Computed values

Sn3Cd2O8 (C2/m, No. 12), pressure: 4.5 GPa by r²SCAN => ε(0) 9.6
cubic rhenium trioxide (Pm-3m, No. 221) by SOGGA (remark: without LO-TO splitting) => top zone-centre optical mode 728 cm-1
SnTa3 (Pm-3n, No. 223), -1.2% (001) biaxial strain by HSE06 => V/N 18.2 Å3/atom [experimental value: unstrained SnTa3 (Pm-3n): volume 18.36 Å³/atom (diffraction)]
RhIr5Si4 (C2/m, No. 12), +3.6% (001) biaxial strain by PET-OMat-S (machine-learned potential) => frequency of the lowest Γ-point optical mode (negative values denote imaginary frequencies) 55.32 cm-1
La3AsS2 (Immm, No. 71) by LDA => computed energy gap 0.00 eV
Zn2Mo2C (P63/mmc, No. 194) by GGA-PBEsol (remark: without LO-TO splitting) => top zone-centre optical mode 654 cm-1
fluorite-type platinum dialuminide (Fm-3m, No. 225) by r2SCAN+rVV10 => density of states N(E) averaged over approximately EF ± 0.2 eV 0.378 states/eV per atom, average vF 10.33 10⁵ m/s
TiZn6O8 (Fm-3m, No. 225) by r²SCAN => ε(0) 25.6
Ti4MoWC4 (Pm), +0.75% biaxial strain in the (001) plane by PET-MAD-S 1.6 (machine-learned potential) => frequency of the lowest Γ-point optical mode (negative values denote imaginary frequencies) 98.43 cm-1
VBaN3 (Cmcm, No. 63), pressure: 4 GPa by HSE06 (remark: doubtful) => computed energy gap 0.36 eV
Ag2Al (P21/m) by GGA-PBEsol => E_f -0.11 eV atom⁻¹
PtPdW (Cmcm, No. 63), +3.6% (100) biaxial strain by EAM (force field) => V/N 16.9 Å3/atom
zinc aluminate spinel (Fd-3m, No. 227), uniaxially strained by -0.75% along [111] by GGA-PBEsol => energy relative to the unstrained structure 0.566 meV/atom, uniaxial stress (+ tensile, − compressive) -2.551 GPa
ZrTiGe (Ima2, No. 46) by HSE06 => computed energy gap 0.00 eV
AlCrBi2O6 (R3, No. 146) by AM05 => maximum local spin moment 2.720 μ_B
AuLaSb (P63mc, No. 186) by HSE06 => density of states N(E) averaged over approximately EF ± 0.2 eV 0.488 states/eV per atom